crystal, space group, case, measured, functional, remark, result
Zr2Ti2S7Se, Cm, -, -, MACE-MPA-0 (machine-learned potential), -, B0 44 GPa
Ga1 Zr1, "Cmcm, orthorhombic", -, -, r²SCAN+SOC, doubtful: it includes the strain energy of another functional's geometry, enthalpy of formation -0.7 eV/atom
Al1 Ti2, "Cmcm, orthorhombic", -, -, HSE, -, calculated E_gap 0.0 eV
C14H14B2N2O12Pt, "P-1, triclinic", at 6 GPa, -, rVV10, doubtful: the cell isn't fully relaxed, lowest zone-center optical phonon frequency (negative if imaginary) 48.58 cm-1
Ga1 O4 V1, "Cmcm, orthorhombic", -1.5% strain applied along the [100] axis, -, HSE, -, V/N 12 Å^3/atom
Al1 Co1 Er1 Ga1, "Cmc2_1, orthorhombic", -, -, PET-OMat-S (machine-learned potential), -, "G_Hill 40.45 GPa; E_VRH 105.7 GPa; polycrystalline Poisson's ratio ν (Hill average) 0.307; speed of sound (longitudinal, polycrystalline) 4.310 km s⁻¹; S-wave velocity of the polycrystalline material 2.275 km s⁻¹; Debye temperature from elastic wave velocities 293.6 K"
As3 Na1 Zn4, "R-3m, rhombohedral", -, -, GGA-PBEsol, -, calculated E_gap 0.0 eV
Mo1 O3, "Cmcm, orthorhombic", -0.5% strain applied along the [010] axis, -, rev-vdW-DF2, -, ΔE vs. the undeformed cell 0.112 meV/atom; axial stress under uniaxial loading (tensile positive) -0.134 GPa
C18H16S2, P21/c, at 4.5 GPa, -, r²SCAN+D3(BJ), -, electron band mass 2.24 m₀
Ge1 Te3, "P4/mmm, tetragonal", -, -, revTPSS, -, V/N 29 Å^3/atom
In1 Ru1 Sc1 Zr1, "P4mm, tetragonal", -, -, HSE, -, enthalpy of formation -0.7 eV/atom
Co3Pt2Ni, P3m1, on the lattice of Ru3Pt2Ni, -, GGA-PBEsol, -, average DOS within approximately ±0.2 eV of the Fermi level 1.133 states/eV per atom; spin polarisation near the Fermi level -67.08 %; highest spin moment of any atom 1.993 Bohr magnetons
ordered Hg0.6Zn0.4S, "R3m, rhombohedral", cell parameters taken from Hg3Zn2Se5, -, r²SCAN, doubtful: the gap is so narrow that the bands may be crossed or inverted, calculated minimum direct band gap 0.141 eV
Hf1 O1 Se1, "P4/nmm, tetragonal", -, -, DD-r²SCANH, -, calculated E_gap 1.7 eV
Co1 Ni3 Pt3, "Imm2, orthorhombic", cell parameters taken from CoAu3Ni3, -, GGA-PBEsol, -, average DOS within approximately ±0.2 eV of the Fermi level 1.407 states/eV per atom; spin polarisation near the Fermi level -56.18 %; highest spin moment of any atom 1.980 Bohr magnetons
hexagonal BN, -, +1% strain applied along the [1-100] axis, "BN (hexagonal (h-BN), P63/mmc): smallest direct gap = 6.4 eV (film, 300 K, photocurrent spectroscopy)", r²SCAN+rVV10, -, calculated minimum direct band gap 4.102 eV